Calculated properties

r2SCAN gives C15 NbCr2 (Fd-3m) (-1% uniaxial strain along [110]) a mean atomic volume of 13.6 Å3/atom. Measurements on unstrained NbCr2 (Fd-3m) find a volume of 14.13 Å³/atom (diffraction). LDA gives YNiSb (F-43m) (-0.8% biaxial strain in the (001) plane) a mean atomic volume of 19.8 Å3/atom. Experiment gives unstrained YNiSb (F-43m) a volume of 20.96 Å³/atom (diffraction).